First-principles data

MgPbSSe [R3m], +1.2% uniaxial deformation along [0001] / LDA / strain energy per atom: 0.766 meV/atom / σ$_{uniaxial}$ (tensile > 0): 0.950 GPa
MgLa$_2$FeO$_6$ [R$\bar{3}$] / PBEsol / near-Fermi-level density of states (DOS, window half-width ≈ 0.2 eV): 0.521 states/eV per atom / spin polarization around the Fermi energy: -100 % / largest local spin magnetic moment μ$_{spin}$: 1.666 μB
Mn$_2$Cu$_2$N [P4/mmm] / WC / total magnetic moment per atom: 1.19 μ_B/atom
K$_2$TlPO$_4$ [Imm2], (001) biaxial strain, ε = +1.5% / r2SCAN+D3(BJ) / calculated electronic band gap: 4.21 eV
FePd$_8$ [I4/mmm], treated as non-magnetic / PBEsol / average volume per atom: 14.1 Å³ per atom
MnNi7 [Fm-3m], at 16 GPa / HSEsol / average volume per atom: 10.1 Å³ per atom
ordered Ga$_{0.2}$Al$_{0.8}$N [I$\bar{4}$], +3% uniaxial deformation along [110] / PBEsol / average volume per atom: 10.8 Å³ per atom
tetragonal silver indium sulfide, (001) biaxial strain, ε = +1.5% / HSE06 / lattice parameter a: 6.000 Å / c: 11.11 Å / calculated density: 4.766 g/cm³ / nearest-neighbor distance averaged over all atoms: 2.507 Å / shortest center-to-vertex distance in the S coordination polyhedron: 2.478 Å / maximum first-shell bond length around sulfur: 2.594 Å [experimental value: unstrained AgInS2 (I-42d): a = 5.879, c = 11.204 Å (single crystal, powder X-ray diffraction); unstrained AgInS2 (chalcopyrite, I-42d): density = 5 g/cm³ (X-ray)]
SmRh3B [Pm-3m] / PBEsol+SOC / calculated electronic band gap: 0.00 eV
CrAgTe$_4$ [P2/m] / PBEsol+DMFT / maximum long-time d-shell magnetic moment in the paramagnetic phase: 3.211 μB / largest instantaneous d-shell magnetic moment: 3.454 μB
Ti$_2$SiGeO$_8$ [I$\bar{4}$m2], using the Zr$_2$SiGeO$_8$ cell parameters / SCAN+rVV10 / strong optical absorption onset E$_{onset}$ at 10 μm⁻¹: 2.828 eV / reflectance at 589 nm: 20.74 % / n(589 nm): 2.673 / Im(ñ) at 589 nm: 0.000 / n(193 nm): 1.514 / Im(ñ) at 193 nm: 1.575
Cr2NiSn3 [Cmmm] / PET-OMat-S (machine-learned potential) / formation energy per atom: 0.09 eV/atom